α-NaHg(001), 10.7 Å slab by GGA-PBE => average nearest-neighbor distance 3.186 Å, slab thickness between the outermost nuclei 8.588 Å, smallest interatomic separation 3.131 Å
lanthanum ruthenium phosphide LaRu₂P₂ in I4/mmm, No. 139 by MACE-MPA-0 (machine-learned potential) => mean atomic volume 18 Å³ per atom
silver chloride, thin film exposing the (001) face, t ≈ 11 Å, outermost Ag atoms replaced with K by vdW-DF-cx => calculated minimum vertical band gap 2.945 eV
titanium niobium silicide TiNbSi₄ in F222, No. 22, substitutional Hf on the Ti site, 1 in every 6 substituted by PW91 => N(E) within ~0.4 eV of EF 0.271 states/eV per atom
ordered AlP₀.₅As₀.₅(112̄0) in P3m1, No. 156, 11.9 Å slab by PBE+D3(BJ) => calculated band gap Eg 1.6 eV
Ba2TiPbO6 in P4mm by r²SCAN => cell length a 5.809 Å, lattice constant c 4.277 Å
defect chalcopyrite cadmium gallium telluride, neutral vacant Cd site, periodic cell with 35 atoms by PBE+D3(BJ) (remark: doubtful) => net spin magnetic moment per cell 0.247 μB, maximum local spin moment 0.053 μB
GaAlN2 in P3m1, (11-20) surface, 7.9 Å film by HSE06@PBE => ionization energy 6.6 eV
YSc4N5 in C2/m by GGA-PBE => smallest interatomic separation 2.201 Å
Fe₃Ni₂Au₃ intermetallic in P2/m, No. 10 by PET-OMat-S (machine-learned potential) => K0 143 GPa
vacancy-ordered double perovskite K2PtBr6 in Fm-3m, (111) surface, 6.1 Å film by r2SCAN+rVV10 => E_vac − E_CBM 4.8 eV
KSbSe₂(001) in P2/c, No. 13, 12.5 Å slab by GGA-PBE => surface energy σ 0.1 J/m^2
zinc-blende indium antimonide, substitutional Si on the In site, 1 in every 16 substituted by GGA-PBE (remark: doubtful) => ΔE_sub 1.0 eV
2H-zinc sulphide by Stillinger-Weber (force field) => mean atomic volume 20 Å³ per atom; vs experimental value: volume 19.81 Å³/atom (diffraction)
Fe₂CoNi intermetallic in Pmmm, No. 47, (110) surface plane, 4.1 Å slab by GGA-PBEsol => WF 4.7 eV
sodium lanthanum titanate(100) in I4̄2m, No. 121, 5.5 Å slab by GGA-PBE => E_vac − E_CBM 2.4 eV
MgCdZn2Ge2O8 in Imm2 by GGA-PBEsol => avg. distance from Mg to its 4 NNs 2.032 Å
LuIn3 in Pm-3m by GGA-PBE => N(E) within ~0.2 eV of EF 0.423 states/eV per atom
hexagonal Ta5Si3 in P63/mcm, neutral Ta vacancy (8-fold site), 32-atom cell, Ta-rich by PET-OMat-S (machine-learned potential) => E_form 1.3 eV
ordered Hf₀.₅Zr₀.₂₅Ti₀.₂₅N in P2/m, No. 10, substitutional W on the Ti site, 1 in every 4 substituted by PET-OMAD-S (machine-learned potential) => ΔE_sub 3.7 eV
epsilon-tantalum nitride(101̄0) in P6̄2m, No. 189, 7.5 Å slab by GGA-PBEsol => surface energy σ 3.0 J/m^2
MoSi2-type AlAu₂(001), 4.4 Å slab by r²SCAN => WF 4.6 eV
lithium vanadium aluminum oxide Li₂VAlO₄ in Pmmn, No. 59 by PBE+U => net spin moment 0.2 μB/atom
Ge₄OS₃ in Pm, No. 6 by rev-vdW-DF2 => E_f -0.6 eV per atom
t-hafnia by PW91 => calculated band gap Eg 4.6 eV; vs experimental value: HfO2 (phase not stated): band gap 5.8 eV
Sb4Se5S, sheet by r²SCAN => E_vac − E_CBM 4.5 eV
ScInNb₂S₄Se₄ in Cm, No. 8, 2D form, 1L nanosheet by r2SCAN+rVV10 => N(E) within ~0.2 eV of EF 0.133 states/eV per atom
ordered W₀.₅Mo₀.₅(010) in Cmmm, No. 65, 8.9 Å slab by DFT-LDA => N(E) within ~0.2 eV of EF 0.828 states/eV per atom
cobalt disilicide, thin film exposing the (110) face, t ≈ 9 Å, outermost Si atoms replaced with Mo by vdW-DF-C09 => calculated band gap Eg 0.0 eV
YB₂C₂(101) in P4/mbm, No. 127, 7.3 Å slab by GGA-PBEsol => calculated band gap Eg 0.0 eV; vs experimental value: bulk YB2C2 (P4/mbm): band gap 0 eV (a metal, no gap)
ZnSiAs2 in R3m by RPBE => N(E) within ~0.4 eV of EF 0.162 states/eV per atom
RuCuAl4 in I422, (100) surface, 5.9 Å film by r²SCAN => WF 4.1 eV